crystal; symmetry; case; observed; theory; result
C6Nb3Si2Zr; P3m1; N substitutional on C (NC) (site 3 of 6), on 1 of 18 sublattice sites; -; r²SCAN; "lattice parameter a 3.300 Å; c 16.79 Å; mean distance between the dopant and its 4 nearest neighbours 2.004 Å; ΔV_atom/V_atom -0.550 %"
SnZnSe2; R3m; Br substituting for Se (next to 3 Sn), 1 in 14; -; PBE+D3(BJ); "lattice parameter a 4.000 Å; c 23.51 Å; mean distance between the dopant and its 3 nearest neighbours 2.930 Å; ΔV_atom/V_atom 1.080 %"
AsCdMg2P; P3m1; In substitutional on Cd (InCd), on 1 of 6 sublattice sites; -; GGA-PBE; "lattice parameter a 4.262 Å; c 6.830 Å; mean distance between the dopant and its 4 nearest neighbours 2.692 Å; ΔV_atom/V_atom 1.124 %"
HfTi3O8; C222; In substituting for Ti (site 1 of 2), 1 in 9; -; GGA-PBEsol; "lattice parameter a 5.449 Å; b 10.01 Å; c 5.407 Å; mean distance between the dopant and its 6 nearest neighbours 2.148 Å; ΔV_atom/V_atom 2.642 %"
Cd5SeTe4; Cm; -; -; GGA-PBE; "lattice parameter a 8.002 Å; b 4.629 Å; c 19.03 Å; density ρ 5.478 g cm⁻³; average nearest-neighbour interatomic distance 2.808 Å; mean nearest-neighbour (NN) distance of selenium for a coordination number of 4 2.750 Å"
S3Sb2Y4; P-6m2; -; -; GGA-PBEsol; "lattice parameter a 8.350 Å; c 3.951 Å; density ρ 4.840 g cm⁻³; average nearest-neighbour interatomic distance 2.781 Å; mean nearest-neighbour (NN) distance of antimony for a coordination number of 6 3.117 Å"
ordered Hf0.25Zr0.75O2; Pmm2; -; -; GGA-PBEsol; "lattice parameter a 3.575 Å; b 7.149 Å; c 5.159 Å"
InNaSe2; R-3m; -; a = 3.972, c = 20.89 Å (diffraction); GGA-PBEsol; "lattice parameter a 3.967 Å; c 20.87 Å"
TaTi3Si4; Pmmm; -; -; GGA-PBE; "lattice parameter a 3.599 Å; b 4.408 Å; c 7.572 Å"
Pd2Se3S; P21; Bi substituting for Se (site 3 of 3), 8.33% Bi; -; rVV10; "lattice parameter a 6.286 Å; b 6.254 Å; c 6.367 Å; mean distance between the dopant and its 3 nearest neighbours 2.734 Å; ΔV_atom/V_atom -4.770 %"
MgO; Pm-3n; -; -; GGA-PBE; lattice parameter a 5.627 Å
ordered WSe1.25Te0.75; Cm; Cl substitutional on Se (ClSe) (site 4 of 5), on 1 of 10 sublattice sites; -; PBE+D3(BJ); "lattice parameter a 27.11 Å; b 3.346 Å; c 5.793 Å; mean distance between the dopant and its 3 nearest neighbours 2.503 Å; ΔV_atom/V_atom -0.537 %"
CuAu-ordered In0.5Ga0.5Sb; P-4m2; Si substitutional on Ga (SiGa), on 1 of 8 sublattice sites; -; GGA-PBEsol; "lattice parameter a 4.470 Å; c 6.345 Å; mean distance between the dopant and its 4 nearest neighbours 2.650 Å; ΔV_atom/V_atom 0.491 %"
ordered Sn0.125Si0.375Ge0.5; Cm; C substitutional on Ge (CGe) (site 3 of 4), with 6.25% carbon; -; GGA-PBE; "lattice parameter a 14.88 Å; b 3.983 Å; c 6.940 Å; mean distance between the dopant and its 4 nearest neighbours 2.110 Å; ΔV_atom/V_atom -4.026 %"
BaCd2P2; P-3m1; Si substituting for P, 1 in 12; -; GGA-PBE; "lattice parameter a 4.456 Å; c 7.636 Å; mean distance between the dopant and its 4 nearest neighbours 2.687 Å; ΔV_atom/V_atom 0.491 %"
Ge9Si; I-4m2; In substituting for Si, 1 in 5; -; GGA-PBEsol; "lattice parameter a 4.008 Å; c 28.32 Å; mean distance between the dopant and its 4 nearest neighbours 2.575 Å; ΔV_atom/V_atom 1.201 %"
HNNi2; P-4m2; -; -; GGA-PBEsol; "lattice parameter a 2.621 Å; c 4.690 Å"
β-Li3O4P; -; As substitutional on P (AsP), on 1 of 4 sublattice sites; -; GGA-PBE; "lattice parameter a 6.196 Å; b 5.318 Å; c 4.931 Å; mean distance between the dopant and its 4 nearest neighbours 1.722 Å; ΔV_atom/V_atom 2.282 %"
Se2S7; P1; -; -; PBE+D3(BJ); "lattice parameter a 6.173 Å; b 6.276 Å; c 6.281 Å"
WC-type VN; P-6m2; C substituting for N, 5.56% C; -; GGA-PBE; "lattice parameter a 2.744 Å; c 2.646 Å; mean distance between the dopant and its 6 nearest neighbours 2.067 Å; ΔV_atom/V_atom 0.371 %"
AsIn; I-4m2; Cd substitutional on In (CdIn), 25% Cd doping, -3% biaxial strain in the (001) plane; -; GGA-PBEsol; "lattice parameter a 4.175 Å; c 6.284 Å; mean distance between the dopant and its 4 nearest neighbours 2.599 Å; ΔV_atom/V_atom -0.070 %"
ordered Ba0.5Sr0.5Al4; C2/m; Zn substitutional on Al (ZnAl) (site 3 of 3), on 1 of 24 sublattice sites; -; GGA-PBE; "lattice parameter a 6.353 Å; b 11.41 Å; c 6.316 Å; mean distance between the dopant and its 5 nearest neighbours 2.649 Å; ΔV_atom/V_atom -0.462 %"
AgCoSb2Y2; R3m; Pt substitutional on Ag (PtAg), with 25% platinum; -; GGA-PBEsol; "lattice parameter a 4.541 Å; c 22.33 Å; mean distance between the dopant and its 8 nearest neighbours 2.822 Å; ΔV_atom/V_atom -0.405 %"
HfSiC2; P3m1; Ga substituting for Si (site 3 of 3), 1 in 9; -; GGA-PBEsol; "lattice parameter a 3.298 Å; c 16.64 Å; mean distance between the dopant and its 4 nearest neighbours 2.094 Å; ΔV_atom/V_atom 1.009 %"